| compound | symmetry | case | method | result | experiment |
|---|---|---|---|---|---|
| gamma′-Ni₃Al | - | - | DFT-PBE | density of states within about 0.2 eV of the Fermi level 1.004 states/eV per atom; mean Fermi velocity 2.243 10⁵ m/s; spin polarisation near the Fermi level -24.14 %; largest spin moment on one atom 0.170 μB | ordered moment = 0.075 μB (cubic Cu3Au type (L1_2), for Ni, magnetisation) |
| WMo₂VS₈ | Pmm2 | +4.5% biaxial strain in the (001) plane, other dimensions held | GFN1-xTB (tight binding) | density of states within about 0.4 eV of the Fermi level 0.500 states/eV per atom; energy relative to the unstrained cell 23.71 meV/atom; mean in-plane stress, positive in tension 4.246 GPa | - |
| Ba₂OS | R3̄m | - | DFT-PBEsol | mean electron effective mass 0.46 electron masses | - |
| Si₂CGe | Cm | - | DFT (LDA) | volume 14.6 Å³ per atom | - |
| Zr₃TiO₆Se₂ | Pm | at 12 GPa | DFT-PBE | hole mass (harmonic mean over directions) 0.541 m_e | - |
| Sr2HfZrO6 | I4/m | +1.6% biaxial strain in the (001) plane | DFT-PBEsol | mean electron effective mass 0.63 electron masses | - |
| MgZnO2 | R3m | +2.4% biaxial strain in the (0001) plane | DFT-r2SCAN | energy relative to the unstrained cell 11.01 meV/atom; mean in-plane stress, positive in tension 6.081 GPa | - |
| Sc₂PtNi₂Si₂ | Pbam | - | DFT-PBE | lattice constant a 5.940 Å; lattice constant b 8.581 Å; lattice constant c 4.066 Å | - |
| θ-CuGa₂ | - | -2.25% biaxial strain in the (001) plane | DFT-PBEsol | strain normal to the (001) plane 1.544 % | - |
| Hf₃N₄ | Fd3̄m | - | HSE06@PBE | calculated smallest direct gap 2.185 eV | Hf3N4 (I-43d): band gap = 1.8 eV (at an unstated temperature, by x-ray absorption and emission) |
| SrCaAl₂O₆ | P4/mmm | -1.5% uniaxial strain along [001] | LDA (VWN) | density of states within about 0.2 eV of the Fermi level 0.644 states/eV per atom | - |
| ScNbO₄ | Cmmm | - | DFT-PBE | bulk modulus 183 GPa | - |